Simulation summary

According to PET-MAD-S 1.6+D3(BJ) (machine-learned potential), GaB5N5P in Cm (remark: without LO-TO splitting) has a top optical phonon of 1414 cm-1.
According to DFT (LDA), CoMnAs2 in Pmn21 has a net moment of 0.3 μB/atom.
At the DFT-PBEsol level, CoAg in P-6m2 (spins alternating (10-10) planes) shows a density of states within about 0.4 eV of the Fermi level of 1.504 states/eV per atom, a largest spin moment on one atom of 1.546 μB and an energy relative to the ferromagnetic start of 167.4 meV per Co atom.
According to TPSS, rock salt NaI has a volume of 34 Å³/atom. When NaI (Fm-3m) is measured, the volume is 33.90 Å³/atom (diffraction).
According to LDA+U, FeBr3 in R-3 has a net moment of 0.0 μB/atom.
At the DFT-PBEsol level, Pb4Mg4S7Se in Cm (biaxially strained by +1% in the (100) plane) shows a lattice constant a of 16.38 Å, a lattice constant b of 8.727 Å, a lattice constant c of 6.071 Å, a density of 4.704 g/cm³, a mean distance to the nearest neighbour of 2.565 Å and a shortest distance from Mg to its first shell of neighbours of 2.442 Å.
At the SevenNet-0 (machine-learned potential) level, Sc2H3P3O9 in P6_3/m (biaxially strained by +3.6% in the (0001) plane) shows a volume of 15 Å³/atom. In the lab, unstrained Sc2H3P3O9 (P63/m) shows a volume of 13.52 Å³/atom (293 K, diffraction).
According to DFT-PBE, SiAl7 in P4/mmm has a theoretical band gap of 0.0 eV.
According to rSCAN, VN in P6_3/mmc has an energy of formation of -1.3 eV/atom. Experiment gives VN (B1, Fm-3m) a formation enthalpy of -217.3 kJ/mol.
At the Stillinger-Weber (force field) level, Cd4S3Te in P3m1 (remark: without LO-TO splitting) shows a top optical phonon of 368 cm-1.
According to DFT (LDA), Mo2SSe2Te in P3m1 has a mean electron mass of 0.69 m_e.
At the DFT-PBEsol level, half-Heusler TaFeSb shows a static permittivity of 36.
At the SCAN level, Ir2Pd in I4/mmm shows a density of states within about 0.2 eV of the Fermi level of 1.091 states/eV per atom and a mean Fermi velocity of 4.448 10⁵ m/s.
At the DFT-PBEsol level, Pb2TiSnO6 in P4/mmm (remark: doubtful) shows a mean electron mass of 0.71 m_e.
According to DFT-PBE, NbW2Mo2 in Fmmm (uniaxial ε_[100] = +2%, ε_⊥ = 0) has a density of states within about 0.2 eV of the Fermi level of 0.495 states/eV per atom, an energy relative to the unstrained cell of 8.229 meV/atom and a uniaxial stress, positive in tension of 8.376 GPa.
According to DFT-PBE, bcc Al has a density of 2.646 g/cm³, a mean distance to the nearest neighbour of 2.802 Å, a lattice constant a of 3.235 Å and a mean distance from the Al site to its 8 nearest neighbours of 2.802 Å. Experimentally, Al (Fm-3m) has a density of 2.7 g/cm³ (cast).